| crystal | space group | measured | method | result |
|---|---|---|---|---|
| GaNi2Ge | P63/mmc, No. 194 | - | MACE-MPA-0 (machine-learned potential) | G_H 32.45 GPa; Hill-averaged Young's modulus 89.82 GPa; stiffness matrix element C11 203.6 GPa; stiffness matrix element C12 82.01 GPa; stiffness matrix element C13 91.90 GPa; stiffness matrix element C33 227.2 GPa |
| PtAgSrSi2 | I-4m2, No. 119 | - | HSE | B_0 102 GPa |
| wurtzite boron monoarsenide | - | BAs (F-43m): volume 13.63 Å³/atom (diffraction) | r²SCAN-L | atomic volume 13.8 Å³ per atom |
| AlGaSe5 | I-4 | - | GGA-PBEsol | low-frequency dielectric constant 20.6 |
| GaSc3Ca2Te8 | Pm, No. 6 | - | PET-OMat-S (machine-learned potential) | atomic volume 33.6 Å³ per atom |
| Ba8Ge2AsP | I4/mmm | - | GGA-PBEsol | electronic density of states near the Fermi level (within about 0.4 eV) 0.636 states/eV per atom; G_H 9.89 GPa; Hill-averaged Young's modulus 26.41 GPa; Γ-point frequency of the computational cell's topmost phonon branch 175.9 1/cm; ΔE_mix vs. P4/mmm Ba4GeP and P4/mmm Ba4GeAs 0.323 meV atom⁻¹; Poisson's ratio (Hill) 0.335 |
| Ni2SrSi | R-3m, No. 166 | - | r²SCAN | ab-plane electron-phonon resistivity at 300 K 7.468 μΩ·cm; 300 K lattice-scattering resistivity along c 114.1 μΩ·cm; λ 0.312; electron MFP at 300 K 10.20 nm |
| Sr3PBr3 | Pm-3m, No. 221 | - | SG4 | hole effective mass (harmonic mean over directions) 0.380 m_e; G_H 20.80 GPa; Hill-averaged Young's modulus 51.70 GPa; stiffness matrix element C11 82.84 GPa; stiffness matrix element C12 8.84 GPa |